The (100) surface plane of TiCo₂NiSi₂ (Pmn2₁) (3.6 Å thick film) was studied in HSE06, where its computed band gap equals 0.40 eV.
The (101) surface plane of Y₃CuZn₂ (P4/mmm) (13.2 Å thick film) was studied in HSE12, where its computed band gap equals 0.00 eV.
Within LDA, the (101) surface of NaPoSe2 (I41/amd) (5.3 Å film) is found to have a computed band gap of 0.00 eV.
Sc₃Se (Cmcm) was studied in HISS+SOC, where its computed band gap equals 0.00 eV.
The (010) surface of Ca4AuSnN2 (Amm2) (3.5 Å film) was studied in optB88-vdW, where its computed band gap equals 0.00 eV.
Within HSE06, the (010) surface of VNi2Ge (P21/m) (5.7 Å film) is found to have a computed band gap of 0.00 eV.
Within r2SCAN, MgBiS2Br (C2/m) is found to have a computed band gap of 2.64 eV.
The (110) surface plane of Ag₂PdO₂ (C2/m) (5.6 Å thick film) was studied in HSE06, where its computed band gap equals 1.13 eV.
The (112̄0) surface plane of Sc₂AsS (R3̄m) (7.5 Å thick film) was studied in HSE06, where its computed band gap equals 0.00 eV.
Within HSE06, C40 titanium disilicide (P6₂22) is found to have a computed band gap of 0.00 eV. In experiments on TiSi2 (face-centred orthorhombic, Fddd), the band gap is 0 eV (a metal, no gap).
The (010) surface plane of GaAl₃N₂P₂ (Cm) (5.2 Å thick film) was studied in HSE06, where its computed band gap equals 2.30 eV.
Within HSE06, a thin film exposing the (001) face of TaNb₁₁ (thickness ~15 Å, Ti replacing the outermost Nb atoms) is found to have a computed band gap of 0.00 eV.
The (010) surface plane of SrNi₂Ga₂ (Fddd) (7.8 Å thick film) was studied in HSE06, where its computed band gap equals 0.00 eV.
Within HSE06, a thin film exposing the (101) face of Sc₃CuAl₂ (approx. thickness: 12 Å, orientation: {310} (parent cubic basis), substitution: Ga for outermost Al) is found to have a computed band gap of 0.00 eV.
Within HISS, the (010) surface plane of NbMo₄ (Fmmm) (6.7 Å thick film) is found to have a computed band gap of 0.00 eV.
Within HSE06, the (110) surface of TaRhAl2 (P4/mmm) (4.1 Å film) is found to have a computed band gap of 0.00 eV.
Within HSE06, the (100) surface of Sr2Pt2Sn (C2/c) (9.8 Å film) is found to have a computed band gap of 0.00 eV.
The (100) surface plane of Cs₂TeCl₄Br₂ (I4/mmm) (7.5 Å thick film) was studied in HISS, where its computed band gap equals 3.69 eV.
Within HSE06, the (001) surface plane of rock-salt gallium telluride (14.5 Å thick film) is found to have a computed band gap of 0.00 eV. In experiments on bulk GaTe (C2/m), the band gap is 1.65 eV (room-temperature photoluminescence peak).
Within HISS, the (100) surface plane of Rb₄IrO₄ (I4/m) (12.2 Å thick film) (remark: not the ground state) is found to have a computed band gap of 1.82 eV.
The (110) surface plane of chalcopyrite copper gallium diselenide (4.0 Å thick film) was studied in HSE06, where its computed band gap equals 3.07 eV. Measurements on bulk CuGaSe2 (chalcopyrite, I-42d) find a band gap of 1.68 eV.
Within HSE06, CdHgS2 (I-42d) is found to have a computed band gap of 1.21 eV.
The (100) surface plane of Ca₃Ag₂ (P4/mbm) (8.0 Å thick film) was studied in PBEsol, where its computed band gap equals 0.00 eV.
Within HSEsol, the (110) surface plane of Co₃AlSi₅ (C2/c) (9.7 Å thick film) is found to have a computed band gap of 0.00 eV.
Within r²SCAN+SOC, Rh₃Mg₂Ga (P4/mmm) is found to have a computed band gap of 0.00 eV.
Within GW (G0W0@HSE06), Mg3ZnGe2O8 (R-3m) is found to have a computed band gap of 5.54 eV.
Pb₃Sn₂S₅ (C2/m) was studied in HSE06, where its computed band gap equals 0.26 eV.
The (010) surface plane of V₂Ni₁₃ (P1̄) (11.4 Å thick film) was studied in HISS, where its computed band gap equals 0.00 eV.
The (100) surface plane of LaCoGe₃ (I4mm) (6.5 Å thick film) was studied in HSE03, where its computed band gap equals 0.00 eV. When bulk LaCoGe3 (I4mm) is measured, the band gap is 0 eV (a metal, no gap).
An isolated sheet of aluminum thiophosphate (C2/m) (2 layers thick) was studied in rVV10, where its computed band gap equals 1.85 eV.
Within r2SCAN, Mg₄Rh₂PtAu (R3̄m) is found to have a computed band gap of 0.00 eV.
Within PBEsol, Mg₂LaPd₂ (I4/mmm) is found to have a computed band gap of 0.00 eV.